Computed values

wurtzite gallium(III) phosphide (11-20) surface, d_slab = 7.7 Å
functional: GLLB-SC
calculated electronic band gap: 2.9 eV
experiment: GaP (P63mc): band gap 2.19 eV (nanostructure, film, 10 K, photoluminescence excitation)

HfSiC2 (P3m1), Al substituting for Si (site 2 of 2), 1 in 8
functional: r²SCAN
calculated largest spacing between adjacent energy levels near the Fermi level: 1.288 eV
calculated HOMO-LUMO gap: 0.000 eV

rutile hafnium dioxide, neutral vacancy on the oxygen sublattice, 24-atom simulation cell
functional: GGA-PBE
calculated largest spacing between adjacent energy levels near the Fermi level: 2.412 eV
calculated HOMO-LUMO gap: 1.097 eV
experiment: undoped HfO2 (monoclinic, P21/c): band gap 5.7 eV

Sn2SSe3 (Cm)
functional: PET-OMat-S+D3(BJ) (machine-learned potential)
volume per atom: 25 Å^3/atom